Simulation summary

DFT (r2SCAN) predicts that orthorhombic LaY2Al3O9 [Pnma] has a net magnetization of 0.00 μ_B/atom.

hybrid DFT (HSE06) predicts that trigonal Ca7Bi2TeI6 [P-31m] has a volume per atom of 38.7 Å3/atom.

DFT (r2SCAN) gives the neutral N vacancy (V_N) in trigonal Li17Zr9N17 [P3m1] (nitrogen-rich environment) an E_f of 4.26 eV.

DFT-PBEsol predicts that orthorhombic Sc6HfZr2 [Amm2] has a shear modulus of 40 GPa and a Young's modulus E of 101 GPa.

r2SCAN+rVV10 gives tetragonal ordered LiIn1.5Ga0.5AsTeSe [P-4m2] a net magnetization of 0.00 μ_B/atom.

an estimate of Ce³⁺'s light (r2SCAN+U ΔSCF and a learned potential's force constants) gives Y2Si2O7 [Pnma] an estimated Stokes shift for trivalent cerium of 0.34 eV and a predicted full width at half maximum of each of the two Ce³⁺ emission sub-bands at 300 K of 239 meV.

hybrid DFT (HSE06) predicts that cubic Mg3Pd20Si6 [Fm-3m] has a calculated band gap of 0.00 eV.

DFT (r2SCAN) predicts that the (120) surface of orthorhombic CaTiO3 [Pnma] has a surface energy γ of 1.26 J/m².

DFT-PBEsol gives the (221) surface of Ti6InGa [Pm-3] a surface energy γ of 2.10 J/m².

DFT (r2SCAN) predicts that Ga(NO2)3 [R-3c] has a volume per atom of 17.2 Å3/atom.

DFT (r2SCAN) predicts that monoclinic LiLa2TaO6 [P21/c] has a net magnetization of 0.00 μ_B/atom.

DFT (r2SCAN) predicts that eta-TiNi3 [P63/mmc] has a volume per atom of 11.4 Å3/atom. As measured, it has a volume of 11.67 Å³/atom (diffraction).

DFT (r2SCAN) predicts that Mn4Co5Ga [P4/mmm] has a calculated band gap of 0.00 eV.

DFT (r2SCAN) predicts that cubic Hf3NbC4 [Pm-3m] has a mass per unit volume of 11.56 g/cc, an energy relative to the most stable decomposition products of 9 meV/atom, an E_coh per atom of 7.98 eV atom⁻¹ and an electronic density of states at the Fermi level N(EF) of 0.19 per eV per atom.

DFT (r2SCAN) gives the (110) surface of Nb11VSi11B [Imm2] a surface energy γ of 1.59 J/m².

DFT-PBEsol gives cubic CaSc2O4 [Fd-3m] a net magnetization of 0.00 μ_B/atom.